Calculated properties

- OsO4 in I-42m, at 1 GPa: HSE06+D3 volume 16.1 Å³ per atom [expt.: OsO4 (C2) at ambient pressure: volume 16.43 Å³/atom (diffraction)]
- NbTiN in P4/nmm: BEEF-vdW volume 13.1 Å³ per atom
- NiMo8 in I4/mmm: r2SCAN meta-GGA elastic constant C33 411.6 GPa, elastic constant C44 79.15 GPa, Poisson's ratio (Hill average) 0.351, longitudinal speed of sound in a polycrystal 6.105 km/s, transverse speed of sound in a polycrystal 2.927 km/s, elastic Debye temperature 395.9 K
- KNaAl2Ge2 in P4mm, at 2 GPa: r2SCAN meta-GGA lowest optical phonon at the zone centre (negative if imaginary) 76.51 cm⁻¹
- MgZnNa4Si2Se8 in Amm2, external pressure of 3 GPa: HSE06 hybrid DFT longest distance from Mg to its first shell of neighbours 2.542 Å, change in volume -6.929 %
- L12 Pt3Ag in Pm-3m, -1% uniaxial strain along [110]: EAM (force field) volume 15.0 Å³ per atom [expt.: unstrained Pt3Ag (Pm-3m): volume 14.83 Å³/atom (diffraction)]
- TaNb3O8F4 in Pmm2: HSE06 hybrid DFT volume 15.1 Å³ per atom
- Ru3Co2 in I4/mmm, -2.4% axial strain in the [001] direction: DFT (PBEsol) lattice constant a 2.638 Å, lattice constant c 17.37 Å, density 11.57 g/cm³, mean distance to the nearest neighbour 2.502 Å, shortest distance from Co to its first shell of neighbours 2.413 Å, longest distance from Co to its first shell of neighbours 2.638 Å
- CaMgCo4 in F-43m, +1.5% axial strain in the [001] direction: PET-OMat-S (machine-learned potential) volume 14.6 Å³ per atom
- Li2GaMnSe4 in P2/m, FM ordering: HSE06 hybrid DFT net magnetic moment 0.50 μB per atom
- In4Al3N7 in R3m: PET-OMAD-S (machine-learned potential) lowest optical phonon at the zone centre (negative if imaginary) 65.66 cm⁻¹
- 1T-niobium disulfide: r2SCAN meta-GGA (remark: doubtful: it includes the strain energy of another functional's geometry) formation energy -1.19 eV per atom [expt.: NbS2 (phase not stated): formation enthalpy -1.23 eV/atom (298.15 K)]
- CaRhO3 in Cmcm: r2SCAN meta-GGA volume 11.1 Å³ per atom
- CsSe3 in P-1, +1.6% axial strain in the [001] direction: HSE06 hybrid DFT calculated band gap 1.79 eV
- Pb4PtS2Se3 in R3m: DFT (PBEsol) density of states within about 0.2 eV of the Fermi level 0.313 states/eV per atom
- Si3GeC6 in Cm, +2.4% uniaxial strain along [100], other dimensions held: SevenNet-0 (machine-learned potential) energy relative to the unstrained cell 6.081 meV/atom, uniaxial stress, positive in tension 8.281 GPa
- ZrIr2SiGe in I4mm, constrained to the ZrNi2SiGe lattice: r2SCAN meta-GGA density of states within about 0.4 eV of the Fermi level 0.297 states/eV per atom
- LuMn6Se8 in Fm-3m, +1% axial strain in the [111] direction: DFT (PBEsol) (remark: not the ground state) density of states within about 0.4 eV of the Fermi level 0.894 states/eV per atom, spin polarisation near the Fermi level -63.93 %, largest spin moment on one atom 3.924 μB, energy relative to the unstrained cell 0.163 meV/atom, uniaxial stress, positive in tension 0.221 GPa
- HoIn2O4Cl in P4/mmm: SevenNet-0 (machine-learned potential) volume 16.0 Å³ per atom
- Ir7Al3 in C2/m, +2% equibiaxial strain in (010): optB88-vdW density of states within about 0.2 eV of the Fermi level 0.627 states/eV per atom
- Hf3VCo2Ge3 in Amm2: r2SCAN meta-GGA density of states within about 0.2 eV of the Fermi level 0.734 states/eV per atom, shear modulus (Hill average) 83.13 GPa, Young's modulus (Hill average) 215.3 GPa, Poisson's ratio (Hill average) 0.295, longitudinal speed of sound in a polycrystal 5.090 km/s, transverse speed of sound in a polycrystal 2.745 km/s
- indium bismuthide (InBi) in P4/nmm: MACE-MPA-0 (machine-learned potential) (remark: without LO-TO splitting) highest zone-center phonon frequency 111 cm⁻¹
- YTiMoIr2 in I-4m2: HSE06 hybrid DFT elastic constant C33 272.2 GPa, elastic constant C44 57.09 GPa, Poisson's ratio (Hill average) 0.345, longitudinal speed of sound in a polycrystal 4.994 km/s, transverse speed of sound in a polycrystal 2.428 km/s, elastic Debye temperature 304.3 K
- BaMo2O4 in Imma: r2SCAN meta-GGA (remark: doubtful) hole mass (harmonic mean over directions) 1.888 m_e